Computed values

compound & symmetry & case & functional & remark & result & experiment \\
\hline
CaMnF6 & P312 & Bi substituting for Ca, 1 in 6 & vdW-DF & - & total spin magnetic moment of the cell 19 μB; largest on-site spin moment 2.819 μB & - \\
Ta4PtNi & - & (101) film, about 8 Å thick, with Pd for the outermost Ni & r²SCAN & - & vacuum work function 4.55 eV & - \\
Sb4Sc3BiSe6Te6 & Pm, #6 & - & r2SCAN+D3(BJ) & - & volume per atom 28.7 Å³ per atom & - \\
MgCd2HgS4 & I-42m, #121 & Br incorporated on the S sublattice (BrS), 1 in 16 & PBEsol & - & substitution energy 0.53 eV & - \\
Ca2AgAuAs2 & P-6m2, #187 & (11-20) surface plane, 8.8 Å film & r2SCAN+SOC & - & electron affinity (EA) 3.45 eV & - \\
Sc3SiTe2 & C2/m, #12 & - & WC & - & N(E) within ~0.4 eV of E_F 0.424 states/eV per atom & - \\
Bi3SbS2Te4 & Pm, #6 & - & rVV10 & doubtful: the gap is so narrow that the bands may be inverted & direction-averaged hole mass m_h (harmonic mean) 0.162 m_e & - \\
Ti2Ni2Ag & P4/mbm & Zr substituting for Ti, 1 in 12 & HSE06 & - & substitution energy -0.05 eV & - \\
BeZn2Hg2Te5 & Pm, #6 & - & r²SCAN & - & calculated bandgap 0.81 eV & - \\
ZnReF6 & R-3, #148 & O incorporated on the F sublattice (OF), 4.17% O & PBE0 & doubtful: the run may have ended in a false, metastable or unconverged electronic or spin state & calculated widest DOS gap near the Fermi level E_F 3.065 eV; calculated electronic gap between occupied and empty levels 3.065 eV & - \\
CuHg2BS4 & I-4, #82 & Zn incorporated on the Hg sublattice (ZnHg) (site 1 of 2), 1 in 8 & r²SCAN & - & a-axis length 5.467 Å; unit cell dimension c 10.10 Å; doped-site bond distance d_avg, averaged over the 4 nearest neighbours 2.369 Å; per-atom volume change ΔV/V_0 -1.820 % & - \\
YbCoO3 & Pnma & (001) surface, 10.0 Å film & HSE06 & 4f levels left out & calculated bandgap 2.91 eV & - \\
AuAgCuIn3 & C2/m, #12 & (110) surface plane, 4.7 Å film & r2SCAN+SOC & - & vacuum work function 4.29 eV & - \\
NbRu2Al & P4/mmm, #123 & - & r²SCAN & - & volume per atom 14.6 Å³ per atom & NbRu2Al (Fm-3m): volume = 14.43 Å³/atom (diffraction) \\
Mo2CrRuN4 & P-3m1 & O substituting for N (next to 3 Mo and 3 Ru), 1 in 16 & PBEsol+DMFT & - & largest local d moment surviving at long times in the paramagnet 1.463 μB; largest unscreened (instantaneous) d-shell local moment 2.344 μB & - \\
Mg2YAg & - & (110)-oriented slab, about 7 Å thick, with In for the outermost Mg & optPBE-vdW & - & N(E) within ~0.2 eV of E_F 0.628 states/eV per atom & - \\